Computed values

Formula, Symmetry, Case, experiment, Method, Result
In2 P3 Rb1 Zn1, Ama2, -, -, r2SCAN, V/N 26.0 Å³ per atom
Ba2PtSn, Cmcm, -, -, HSE06, V/N 34.1 Å³ per atom
Ca2 O4 V1, Cmce, spin-restricted, -, r2SCAN, enthalpy of formation -3.04 eV/atom
orthorhombic copper zinc silicon selenide, -, -, -, r2SCAN, enthalpy of formation -0.49 eV/atom
Ba1 Po2 Ra1, R-3m, -, -, the RPA on the volume (on PBEsol's orbitals), volume in the random-phase approximation 46.64 Å³ per atom
As8 B18 Se1 Si3, P321, -, -, r²SCAN+rVV10, enthalpy of formation -0.13 eV/atom
Na1 O2 Ru1, C2/m, "double counting: following, kelvin: 600", -, "PBEsol+DMFT at 600 K, paramagnetic", charge gap of the paramagnetic DMFT solution 0.0 eV; m*/m_DFT from DMFT 2.4; DMFT electronic specific heat coefficient per formula unit 50.0 mJ/(mol K²); maximum persistent local magnetic moment along one axis in the paramagnetic state (DMFT) 0.7 Bohr magnetons; highest DMFT-calculated instantaneous local moment along the quantization axis 1.38 Bohr magnetons
C2 Na1 O6 Pr1, Pmc21, -, -, PBE, crystal density 3.88 g/cm³
quadruple perovskite SrCu3Fe4O12, Im-3, -, -, r²SCAN+U, net magnetization 0.00 μB per atom
barite-type CaSO4, Pnma, -, CaSO4 (Cmcm): volume = 12.73 Å³/atom (diffraction), r2SCAN, V/N 11.8 Å³ per atom
H3 Mn1 O4 Tl1, P-1, -, -, r²SCAN+U+rVV10, largest site-resolved magnetic moment 2.59 Bohr magnetons; net magnetization 0.00 T; E(lowest non-FM order) − E(FM) -1 meV per magnetic atom
F2 H3 N3 Si2, Fdd2, -, -, HSE06, calculated energy gap 6.25 eV
Cr1 Mn1 Pt6, Fm-3m, -, -, PBE, enthalpy of formation -0.30 eV/atom
Be1 Cl5 W1, C2/m, -, -, r²SCAN+U+rVV10, V/N 25.6 Å³ per atom
Rb4 S3, Pmmm, -, -, r²SCAN+rVV10, V/N 39.4 Å³ per atom
NaMo4O6, P4/mbm, -, -, r2SCAN, calculated energy gap 0.00 eV
Be3 Fe1 V2, P63/mmc, spin-restricted, -, r2SCAN, enthalpy of formation -0.12 eV/atom
Hf2 Mo2 U1, R-3m, -, -, PBE, net magnetization 0.05 μB per atom
ScPdAs, P-62m, -, -, r2SCAN, mean linear thermal expansion coefficient at room temperature within the full quasi-harmonic approximation (r2SCAN) 14.7 ppm/°C; degree of cancellation of the positive thermal expansivity contribution by negative-γ phonon modes at room temperature (r2SCAN meta-GGA) 0.0 %
Au1 Gd1 In1, P-62m, -, -, r2SCAN, net magnetization 0.00 μB per atom
Ir1 Li1 S2, P-3m1, element: Li, -, "r²SCAN+rVV10, harmonic", RMS displacement of Li along one axis at 298 K (r2SCAN) 0.149 Å
SbF3, Ama2, -, -, r²SCAN+D4, net magnetization 0.00 μB per atom
Fe1 Pd2 Te2, Ibam, spin-restricted, -, r2SCAN, crystal density 9.48 g/cm³; E_coh per atom 3.59 eV/atom; total density of states (TDOS) at EF 0.541 per eV per atom
Y5Sc3O12, P-1, -, -, r2SCAN, enthalpy of formation -3.82 eV/atom